{"compound": "cubic V₂AlO₄", "system": "initial structure: Fd-3m", "method": "r2SCAN", "lattice constant a [Å]": 8.292, "density [g/cm³]": 4.494, "mean distance to the nearest neighbour [Å]": 1.871, "shortest distance from V to another atom [Å]": 2.077, "measured": "a = 8.192 Å (diffraction)"}
{"compound": "In₂TeS", "space_group": "#166", "method": "r2SCAN+rVV10", "density of states within about 0.2 eV of the Fermi level [states/eV per atom]": 0.498, "mean Fermi velocity [10⁵ m/s]": 6.793}
{"compound": "CuZnO2", "space_group": "P4/nmm", "method": "PBE", "density of states within about 0.4 eV of the Fermi level [states/eV per atom]": 0.295}
{"compound": "Ti₂ZrHf₂N₅", "space_group": "#160", "method": "r2SCAN", "theoretical band gap [eV]": 0.00}
{"compound": "Cd₃PbTe₄", "space_group": "#160", "method": "optB88-vdW", "hole mass (harmonic mean over directions) [m_e]": 0.550}
{"compound": "ZnNi₄O₅", "space_group": "#71", "system": "+3% equibiaxial strain in (001)", "method": "PBE", "lattice constant a [Å]": 3.099, "lattice constant b [Å]": 4.366, "lattice constant c [Å]": 14.57, "density [g/cm³]": 6.404, "mean distance to the nearest neighbour [Å]": 2.108, "shortest distance from Ni to its first shell of neighbours [Å]": 2.097}
{"compound": "GaIn₃Se₄", "space_group": "#97", "system": "-2.4% equibiaxial strain in (110)", "method": "PBEsol", "energy relative to the unstrained cell [meV/atom]": 7.145, "mean in-plane stress, positive in tension [GPa]": -1.932}
{"compound": "Pb₂CaSrS₆", "space_group": "#121", "method": "PBEsol", "volume [Å³/atom]": 26.7}
{"compound": "RuMoRbAs₂", "space_group": "#119", "system": "ε_[110] = +2.4%, uniaxial", "method": "PBEsol", "density of states within about 0.2 eV of the Fermi level [states/eV per atom]": 0.632}
{"compound": "CdHg2Zn5Te8", "space_group": "Pm", "method": "PET-OMat-S (machine-learned potential)", "shear modulus (Hill average) [GPa]": 17.46, "Young's modulus (Hill average) [GPa]": 45.49, "Poisson's ratio (Hill average)": 0.302, "longitudinal speed of sound in a polycrystal [km/s]": 3.201, "transverse speed of sound in a polycrystal [km/s]": 1.704, "elastic Debye temperature [K]": 178.3}
{"compound": "Ta2MoVC4", "space_group": "C2/m", "system": "+1% biaxial strain in the (001) plane", "method": "RPBE", "density of states within about 0.2 eV of the Fermi level [states/eV per atom]": 0.403}
{"compound": "wurtzite ZnSe", "method": "PET-OMAD-S (machine-learned potential)", "lowest optical phonon at the zone centre (negative if imaginary) [cm⁻¹]": 54.61}
{"compound": "Ca2FeSnO6", "space_group": "P4/mmm", "system": "on the lattice of Sr2FeSnO6", "method": "PBEsol", "mean distance to the nearest neighbour [Å]": 2.060, "mean distance from the Ca site to its 12 nearest neighbours [Å]": 2.793}
{"compound": "RuAs", "space_group": "Pnma", "system": "-1% uniaxial strain along [001]", "method": "r2SCAN", "theoretical band gap [eV]": 0.00}
{"compound": "KInF4", "space_group": "I-4m2", "method": "PBE", "remark": "without LO-TO splitting", "highest zone-center phonon [cm-1]": 501}
{"compound": "Ge₂Ga₂S₅", "space_group": "#164", "method": "LDA", "density of states within about 0.2 eV of the Fermi level [states/eV per atom]": 0.129}
{"compound": "HfSi₂N₄", "space_group": "#160", "system": "-1% equibiaxial strain in (11-20)", "method": "PBEsol", "volume [Å³/atom]": 10.0}
{"compound": "cubic TiPbO₃", "space_group": "#221", "method": "GW (G₀W₀@PBE)", "theoretical band gap [eV]": 2.81}
{"compound": "WSSe", "space_group": "#187", "method": "GFN1-xTB (tight binding)", "hole mass (harmonic mean over directions) [m_e]": 1.162}
{"compound": "AlScO₃", "space_group": "#155", "method": "PBEsol", "remark": "doubtful", "hole mass (harmonic mean over directions) [m_e]": 1.764}
{"compound": "ScAl₂N₃", "space_group": "#156", "system": "+4.5% strain along the [1-100] axis, no transverse cell relaxation", "method": "PET-MAD-S 1.6 (machine-learned potential)", "energy relative to the unstrained cell [meV/atom]": 21.27, "uniaxial stress, positive in tension [GPa]": 12.68}
{"compound": "Ge₅Si₂C₃", "space_group": "#8", "system": "under 4 GPa", "method": "PBEsol", "volume [Å³/atom]": 13.5}
{"compound": "cubic perovskite YAlO3", "space_group": "Pm-3m", "system": "at 15 GPa", "method": "PBEsol", "theoretical smallest direct gap [eV]": 3.484}
{"compound": "Li₂Cs₂SiO₄", "space_group": "#2", "system": "(100) plane strained biaxially by -3.6%, remaining dimensions unchanged", "method": "PBE", "theoretical smallest direct gap [eV]": 4.419}
{"compound": "SnTaSe₄", "space_group": "#10", "system": "ε_[001] = +3%, uniaxial", "method": "PBE+D3(BJ)", "lattice constant a [Å]": 5.830, "lattice constant b [Å]": 3.611, "lattice constant c [Å]": 6.976, "density [g/cm³]": 6.963, "mean distance to the nearest neighbour [Å]": 2.627, "shortest distance from Se to its first shell of neighbours [Å]": 2.596}
{"compound": "InGa3Al2P6", "space_group": "P-4m2", "system": "-3% biaxial strain in the (110) plane", "method": "PET-OMat-S (machine-learned potential)", "volume [Å³/atom]": 21.0}
{"compound": "ZnMgO₂", "space_group": "#156", "method": "HSE06@PBE", "theoretical band gap [eV]": 3.58, "measured": "Mg0.5Zn0.5O (alloy): band gap = 4.5 eV (film, metastable solid solution)"}
{"compound": "FeAgGeO₄", "space_group": "#180", "method": "r2SCAN", "largest spin moment on one atom [μB]": 4.050}
{"compound": "Nb₃ZrO₈", "space_group": "#47", "system": "using the ZrHf₃O₈ cell parameters", "method": "WC", "density of states within about 0.4 eV of the Fermi level [states/eV per atom]": 0.644}
{"compound": "Al₄Ni₃Co", "space_group": "#229", "method": "LDA", "theoretical band gap [eV]": 0.00}
{"compound": "Ga₂NAs", "space_group": "#115", "method": "revPBE", "remark": "without LO-TO splitting", "highest zone-center phonon [cm-1]": 432}
{"compound": "Zr₄CP₄", "space_group": "#139", "method": "PBEsol", "remark": "without LO-TO splitting", "highest zone-center phonon [cm-1]": 407}